Formula & Symmetry & Case & Method & Remark & Result & experiment \\
\hline
ZrTiO4 & Pmn21 & - & rigid-ion Morse (force field) & - & mean atomic volume 19.3 Å³/atom & - \\
Ta2O5 & Cmmm & (010) facet, slab thickness = 13.0 Å & DFT-r2SCAN & - & γ_surf 0.79 J/m² & - \\
YF3 & P-3m1 & (10-10) facet, slab thickness = 17.0 Å & rSCAN & - & calculated E_g^dir 8.024 eV & - \\
W3Mo4 & C2/m & (001) surface, 15.7 Å film & DFT-PBE & - & mean nearest-neighbor separation 2.665 Å; slab thickness d between the centres of the outermost atoms 14.56 Å; minimum nearest-neighbour distance 2.569 Å & - \\
wurtzite GaP & P63mc & (11-20) facet, slab thickness = 5.8 Å & MS2 & - & E_vac − E_VBM 5.91 eV & GaP (F-43m): ionisation energy 6.01 eV \\
Al2InGaTe3Se & Immm & - & WC & - & mean atomic volume 25.1 Å³/atom & - \\
SiP & - & isolated sheet & DFT-PBE & - & conduction band minimum below the vacuum level 3.95 eV & - \\
BiSbSe2Te & R3m & - & PET-OMAD-S+D3(BJ) (machine-learned potential) & - & Voigt–Reuss–Hill shear modulus 23.41 GPa; Young's modulus (Voigt–Reuss–Hill average) 60.36 GPa; single-crystal elastic constant C11 81.50 GPa; single-crystal elastic constant C12 27.05 GPa; single-crystal elastic constant C13 37.48 GPa; single-crystal elastic constant C33 63.47 GPa & - \\
In3GaAl2N6 & P3m1 & - & HSE06@PBE & - & calculated max. energy gap near E_F 1.221 eV; calculated ε(lowest unoccupied) − ε(highest occupied) 1.221 eV & - \\
GaAlNP & P3m1 & neutral N vacancy (next to 4 Al), under -1% of biaxial strain in the (0001) plane (on the ordered crystal's own axes), 32-atom cell & RPBE & doubtful & net spin magnetization integrated over the cell 0.262 μB; highest spin magnetic moment among all atomic sites 0.016 μB & - \\
TiWTaC3 & I4mm & - & TPSS & - & DOS within ~0.4 eV of E_F 0.326 states/eV per atom & - \\
CdHgZn2S4 & Pm & - & DFT-PBEsol & - & orientationally averaged effective hole mass (harmonic average) 0.256 m₀; Voigt–Reuss–Hill shear modulus 23.17 GPa; Young's modulus (Voigt–Reuss–Hill average) 62.34 GPa & - \\
HgZnSeTe & R3m & - & DFT-PBEsol & - & enthalpy of formation -0.33 eV/atom & - \\
WSTe & R3m & - & PBE0@PBE & - & calculated electronic band gap 1.49 eV & - \\
GaInPSb & R3m & (11-20) facet, slab thickness = 8.5 Å & DFT-PBE & doubtful: it includes the strain energy of another functional's geometry & γ_surf 0.46 J/m² & - \\
TlAlPAs & P3m1 & (11-20) facet, slab thickness = 6.2 Å & HSE06+D3(BJ) & - & calculated electronic band gap 1.05 eV & - \\
ordered In0.5Ga0.5Sb & P3m1 & (11-20) facet, slab thickness = 8.9 Å & DFT (LDA) & - & conduction band minimum below the vacuum level 3.88 eV & - \\
In2AlAs3 & Cc & (010) facet, slab thickness = 6.4 Å & MACE-MPA-0 (machine-learned potential) & - & γ_surf 0.53 J/m² & - \\
CdSnAs2 & R-3m & (11-20) surface, 8.0 Å film & DFT (LDA) & doubtful: it includes the strain energy of another functional's geometry & γ_surf 0.68 J/m² & - \\
B2 CoFe & Pm-3m & (110) surface, 5.9 Å film & DFT-PBE & doubtful: it includes the strain energy of another functional's geometry & γ_surf 2.29 J/m² & - \\
beta-Ag2Te & P21/c & neutral Cu interstitial, 24-atom cell & DFT-r2SCAN & - & DOS within ~0.4 eV of E_F 0.124 states/eV per atom & - \\
MnCo & P-6m2 & (11-20) facet, slab thickness = 8.5 Å & DFT-PBEsol & doubtful & γ_surf 3.84 J/m² & - \\
GeSiN2O & P21 & (100) facet, slab thickness = 4.8 Å & PBE+D3(BJ) & - & conduction band minimum below the vacuum level 4.11 eV & - \\
YSc4AlIn2N8 & Pm & - & DFT-PBEsol & - & enthalpy of formation -1.32 eV/atom & - \\
Rb2PtI6 & Fm-3m & - & DFT-PBEsol & - & D_calc 5.398 g/cm^3; mean nearest-neighbor separation 2.960 Å; lattice constant a 11.15 Å; mean interatomic distance between rubidium and its 12 nearest neighbouring atoms 3.945 Å & a = 11.217 Å (diffraction) \\
chalcopyrite CuGaSe2 & I-42d & neutral Cu vacancy, 32-atom cell, from the pure elements & MACE-MPA-0 (machine-learned potential) & - & ΔE_f 0.20 eV & - \\
double perovskite Cs2AgInF6 & Fm-3m & O substituting for F, 16.7% O & DFT-r2SCAN & - & net spin magnetization integrated over the cell 1 μB; highest spin magnetic moment among all atomic sites 0.434 μB & - \\
InN & - & thin film exposing the (110) face, thickness ≈ 8 Å, Al substituted for the outermost In & DFT-PBE & - & DOS within ~0.2 eV of E_F 0.238 states/eV per atom & - \\
MoNi & P4/mmm & (110) facet, slab thickness = 5.5 Å & DFT-PBEsol & - & calculated electronic band gap 0.00 eV & - \\
1T-TaS2 & P-3m1 & isolated sheet, layer count 2 & r2SCAN+D3(BJ) & - & DOS within ~0.2 eV of E_F 0.509 states/eV per atom & - \\
3R-CaSi2 & R-3m & neutral Ca vacancy, under -1.2% of biaxial strain in the (0001) plane, 48-atom cell & DFT-PBEsol & - & mean radial shift ⟨Δr⟩ of the defect's first neighbours (negative if inward) 0.006 Å; greatest distance moved by any host atom 0.097 Å & - \\
Cu & Fm-3m & (311) facet, slab thickness = 14.0 Å & DFT-PBE & doubtful: it includes the strain energy of another functional's geometry & γ_surf 1.70 J/m² & Cu (Fm-3m): mean surface energy 1.67 J/m² (near melting point) \\